Crystal; Symmetry; System; observed; Functional; Calculated band gap [eV]
Nb3In; P4/mmm; (110) surface, 9.6 Å film; bulk Nb3In (Pm-3n): band gap = 0 eV (a metal, no gap); HSE12s; 0.00
Ge1 O8 Si1 Sr4; Pc, #7; -; -; sX-LDA; 5.49
MgCd3HgSeTe4; P1; -; -; HSE06; 1.48
Sr3Hg2SnGe; C2/c; -; -; SG4; 0.00
Ag3 O1; P-31m, #162; -; -; HSEsol; 0.00
Ba1 P1 Pd1; P-6m2, #187; (11-20) face, 8.3-Å-thick slab; -; r²SCAN+SOC; 0.00
Al2 As3 In1; Cmc2_1, #36; (100) face, 12.3-Å-thick slab; -; r2SCAN; 1.81
Au5 Cu4; I4/mmm, #139; (001) face, 7.3-Å-thick slab; -; SG4; 0.00